Crystal	Symmetry	Case	Theory	Remark	Result	observed
cubic copper thiochromite	Fd-3m, no. 227	initial structure: Fd-3m	PBEsol	-	net magnetic moment 0.72 μB per atom	saturation moment per atom = 0.654 μB (normal spinel)
monoclinic Cs<sub>2</sub>CdAsH	P2<sub>1</sub>/m, no. 11	-	TASK	-	onset of strong absorption (10 per μm) 2.898 eV; reflectance at 589 nm 15.34 %; refractive index at 589 nm 2.288; extinction coefficient at 589 nm 0.000; refractive index at 193 nm 1.419; extinction coefficient at 193 nm 1.026	-
rhombohedral Li<sub>2</sub>AgAsI<sub>6</sub>	R-3, no. 148	-	MACE-MPA-0 (machine-learned potential)	-	shear modulus (Hill average) 6.77 GPa; Young's modulus (Hill average) 17.84 GPa; elastic constant C11 30.55 GPa; elastic constant C12 11.05 GPa; elastic constant C13 10.07 GPa; elastic constant C33 24.88 GPa	-
YPd2Al	P63/mmc	-1% biaxial strain in the (0001) plane	PET-OMAD-S (machine-learned potential)	-	volume 18.1 Å³ per atom	-
tetragonal Lu<sub>3</sub>PdNi<sub>2</sub>	P4/mmm, no. 123	(100) plane strained biaxially by +1%	r2SCAN+rVV10	-	density of states within about 0.2 eV of the Fermi level 0.578 states/eV per atom; energy relative to the unstrained cell 1.869 meV/atom; mean in-plane stress, positive in tension 1.840 GPa	-
hexagonal ordered NaAgGe<sub>0.5</sub>Sn<sub>0.5</sub>	P-6m2, no. 187	-	PBEsol	-	density of states within about 0.2 eV of the Fermi level 0.375 states/eV per atom	-
monoclinic SnMo<sub>3</sub>SSe<sub>7</sub>	Pm, no. 6	-	rev-vdW-DF2	-	formation energy -0.44 eV per atom	-
B6P3AsSb2	P3m1	-	r2SCAN	-	elastic Debye temperature 701.0 K	-
tetragonal PtCuAl<sub>3</sub>	I4mm, no. 107	-	HSE06	doubtful: it includes the strain energy of another functional's geometry	formation energy -0.54 eV per atom	-
triclinic ordered Mg<sub>0.5</sub>Cd<sub>0.5</sub>Mn<sub>2</sub>SSe<sub>2</sub>	P1, no. 1	-	MACE-MPA-0 (machine-learned potential)	not the ground state	volume 25.8 Å³ per atom	-
Hg2Cd6S7Se	P3m1	-	Stillinger-Weber (force field)	-	volume 25.3 Å³ per atom	-
monoclinic SnTiSe<sub>3</sub>Te	Cm, no. 8	-	HSE06	-	calculated band gap 0.00 eV	-
MnPt2Co3	C2/m	-0.75% uniaxial strain along [010]	HISS	-	net magnetic moment 1.83 μB per atom	-
monoclinic PtI<sub>2</sub>Br	C2/c, no. 15	-	PBEsol	doubtful: it relaxed to a cell whose proportions differ from the given one's by over 8%	volume 30.8 Å³ per atom	-
BaMn2Ge2	I4/mmm	-	PBEsol	-	lattice constant a 4.028 Å; lattice constant c 12.44 Å; density 6.458 g/cm³; mean distance to the nearest neighbour 2.592 Å; shortest distance from Ge to its first shell of neighbours 2.395 Å; longest distance from Ge to its first shell of neighbours 2.395 Å	a = 4.473, c = 10.98 Å (270 K, neutron powder diffraction)
cubic Nb<sub>6</sub>CoPt	Pm-3, no. 200	-	LDA	-	density of states within about 0.2 eV of the Fermi level 1.092 states/eV per atom; spin polarisation near the Fermi level 6.13 %; largest spin moment on one atom 0.348 μB	-
cubic TiRuPtZn	F-43m, no. 216	-	HSEsol	-	density of states within about 0.4 eV of the Fermi level 0.104 states/eV per atom	-
LuSF	P4/nmm	-	PBEsol	-	bulk modulus 121 GPa	-
Ba4Hf3S10	I4/mmm	-	N12	-	calculated band gap 0.77 eV	-
orthorhombic ordered Fe<sub>3</sub>Al<sub>0.75</sub>Ga<sub>0.25</sub>	Imm2, no. 44	ferromagnetic configuration	HLE17	-	density of states within about 0.4 eV of the Fermi level 0.677 states/eV per atom; spin polarisation near the Fermi level -53.21 %; largest spin moment on one atom 2.507 μB	-
tetragonal MgPd<sub>5</sub>Zn<sub>2</sub>	I4/mmm, no. 139	-	r2SCAN	-	formation energy -0.58 eV per atom	-
Ta3Sb2	R-3m	-	MACE-MPA-0 (machine-learned potential)	without LO-TO splitting	highest zone-center phonon frequency 168 cm⁻¹	-
trigonal Ca<sub>3</sub>Ga<sub>3</sub>Si<sub>2</sub>SbO<sub>14</sub>	P321, no. 150	-	SevenNet-l3i5 (machine-learned potential)	-	shear modulus (Hill average) 26.01 GPa; Young's modulus (Hill average) 71.87 GPa; elastic constant C11 139.4 GPa; elastic constant C12 74.43 GPa; elastic constant C13 73.09 GPa; elastic constant C33 205.3 GPa	-
rhombohedral ordered Sn<sub>0.125</sub>Si<sub>0.875</sub>	R-3m, no. 166	-	PBEsol	-	volume 21.3 Å³ per atom	-